Calculated properties

Formula & Space group & Case & Theory & Remark & Result & lab value \\
\hline
Zn$_3$Cd$_3$SSe$_5$ & P3m1 & neutral selenium vacancy (V$_{Se}$) (site 4 of 5), simulation box of 36 atoms & HSE06@PBE & - & calculated largest spacing between adjacent energy levels near the Fermi level 1.624 eV; calculated occupied-unoccupied gap 1.624 eV & - \\
In3GaAlP5 & R3m & Pb substituting for In (site 3 of 3), 16.7% Pb & r2SCAN & - & calculated largest spacing between adjacent energy levels near the Fermi level 0.313 eV; calculated occupied-unoccupied gap 0.000 eV & - \\
SiGe & Pmma & neutral silicon antisite on the germanium site (Si$_{Ge}$), simulation box of 32 atoms & PW91 & - & calculated largest spacing between adjacent energy levels near the Fermi level 0.407 eV; calculated occupied-unoccupied gap 0.407 eV & Si0.5Ge0.5 (alloy, amorphous): optical gap 1.45 eV (film, hydrogenated a-Si,Ge:H, about 50 at.% Ge, glow discharge, Tauc plot) \\
Si$_2$GeN$_4$ & P2$_1$/m & oxygen at the nitrogen position (O$_{N}$) (site 4 of 4), 1 in every 16 substituted & PBE0@PBE & - & calculated largest spacing between adjacent energy levels near the Fermi level 2.559 eV; calculated occupied-unoccupied gap 2.150 eV; total spin magnetic moment of the cell 1 Bohr magnetons; largest atomic spin magnetic moment 0.229 Bohr magnetons & - \\
TiZrHf$_2$O$_8$ & Pm & neutral oxygen vacancy (V$_{O}$) (next to 1 Hf and 2 Zr), simulation box of 24 atoms & HSE06 & - & calculated largest spacing between adjacent energy levels near the Fermi level 3.533 eV; calculated occupied-unoccupied gap 0.831 eV & - \\
Al$_2$GaB$_2$N$_5$ & Cm & - & HSE06 & - & calculated largest spacing between adjacent energy levels near the Fermi level 4.276 eV; calculated occupied-unoccupied gap 4.276 eV & - \\
tetragonal TiBaO$_3$ & P4mm & - & optB86b-vdW & - & calculated largest spacing between adjacent energy levels near the Fermi level 1.808 eV; calculated occupied-unoccupied gap 1.808 eV & band gap 3.2 eV (undoped) \\
B$_2$AlAsSb$_2$ & P3m1 & - & r2SCAN & - & calculated largest spacing between adjacent energy levels near the Fermi level 0.821 eV; calculated occupied-unoccupied gap 0.821 eV & - \\
Al$_2$GaLi$_3$O$_6$ & C2/m & - & PBE & - & calculated largest spacing between adjacent energy levels near the Fermi level 5.261 eV; calculated occupied-unoccupied gap 5.261 eV & - \\
Bi$_2$MnSe$_4$ & P$\bar{1}$ & neutral selenium vacancy (V$_{Se}$) (site 3 of 4), simulation box of 28 atoms & HSE06 & not the ground state & calculated largest spacing between adjacent energy levels near the Fermi level 0.859 eV; calculated occupied-unoccupied gap 0.859 eV; total spin magnetic moment of the cell 20 Bohr magnetons; largest atomic spin magnetic moment 4.380 Bohr magnetons & - \\
wurtzite SiC & - & - & HSEsol & - & calculated largest spacing between adjacent energy levels near the Fermi level 3.117 eV; calculated occupied-unoccupied gap 3.117 eV & band gap 3.2 eV (2H) \\
Ga$_4$InN$_5$ & I$\bar{4}$ & neutral nitrogen vacancy (V$_{N}$) (next to 3 Ga and 1 In), simulation box of 30 atoms & PBEsol & - & calculated largest spacing between adjacent energy levels near the Fermi level 1.917 eV; calculated occupied-unoccupied gap 0.000 eV & Ga4InN5 (alloy, P63mc): band gap 2.66 eV (film, 45 nm, band-edge photoluminescence peak) \\
Sn$_3$GeO$_8$ & Pmmm & neutral oxygen vacancy (V$_{O}$) (site 3 of 4), simulation box of 24 atoms & LAK & - & calculated largest spacing between adjacent energy levels near the Fermi level 1.459 eV; calculated occupied-unoccupied gap 1.459 eV & - \\
CuPt-ordered Ga$_2$PAs & - & cadmium at the gallium position (Cd$_{Ga}$) (next to 3 As and 1 P), 1 in every 14 substituted & PBE & - & calculated largest spacing between adjacent energy levels near the Fermi level 0.483 eV; calculated occupied-unoccupied gap 0.000 eV & undoped Ga2PAs (alloy, F-43m): band gap 2.0 eV (300 K) \\
willemite-II Si$_3$N$_4$ & - & neutral nitrogen vacancy (V$_{N}$), simulation box of 28 atoms & HSE06 & - & calculated largest spacing between adjacent energy levels near the Fermi level 2.474 eV; calculated occupied-unoccupied gap 0.000 eV; total spin magnetic moment of the cell 1 Bohr magnetons; largest atomic spin magnetic moment 0.098 Bohr magnetons & undoped Si3N4 (amorphous): band gap 5.0 eV (298 K) \\
Pb$_2$TiS$_6$ & P$\bar{3}$m1 & indium at the lead position (In$_{Pb}$), 1 in every 8 substituted & r2SCAN & - & calculated largest spacing between adjacent energy levels near the Fermi level 0.217 eV; calculated occupied-unoccupied gap 0.000 eV & - \\
Hf3Ge3N8 & Imm2 & C substituting for N (next to 2 Ge and 2 Hf), 12.5% C & B3LYP & - & calculated largest spacing between adjacent energy levels near the Fermi level 1.044 eV; calculated occupied-unoccupied gap 1.044 eV; total spin magnetic moment of the cell 1 Bohr magnetons; largest atomic spin magnetic moment 0.388 Bohr magnetons & - \\
monoclinic GaAlO$_3$ & - & zinc at the aluminum position (Zn$_{Al}$), x_Zn = 25% & PBE+D3(BJ) & - & calculated largest spacing between adjacent energy levels near the Fermi level 2.761 eV; calculated occupied-unoccupied gap 0.000 eV & GaAlO3 (alloy, R-3c): band gap 6.45 eV (film, XPS energy-loss onset) \\
CdSnO3 & R32 & neutral Sn vacancy, 30-atom cell & PBEsol & - & calculated largest spacing between adjacent energy levels near the Fermi level 0.522 eV & undoped CdSnO3 (perovskite): band gap 3.0 eV \\
Rb2Cs2PCl & R-3m & - & HSE06 & - & calculated largest spacing between adjacent energy levels near the Fermi level 0.468 eV; calculated occupied-unoccupied gap 0.468 eV & - \\
AlYO$_3$ & R32 & neutral yttrium antisite on the aluminum site (Y$_{Al}$), simulation box of 40 atoms & PBEsol & - & calculated largest spacing between adjacent energy levels near the Fermi level 4.233 eV; calculated occupied-unoccupied gap 4.233 eV & - \\
BN & Fmm2 & neutral H interstitial, 24-atom cell & LDA & doubtful: the moment doesn't fit the electron count, so bands are partly filled on this k-mesh & calculated largest spacing between adjacent energy levels near the Fermi level 3.075 eV; calculated occupied-unoccupied gap 0.000 eV & undoped BN (hexagonal, P63/mmc): band gap 6.4 eV (approximate) \\
AlBN$_2$ & P$\bar{4}$m2 & - & r2SCAN & - & calculated largest spacing between adjacent energy levels near the Fermi level 3.617 eV; calculated occupied-unoccupied gap 3.617 eV & - \\
SiO$_2$ & P2$_1$ & - & HSE06@PBE & - & calculated largest spacing between adjacent energy levels near the Fermi level 7.398 eV; calculated occupied-unoccupied gap 7.398 eV & SiO2 (amorphous): band gap 8.9 eV (approximate) \\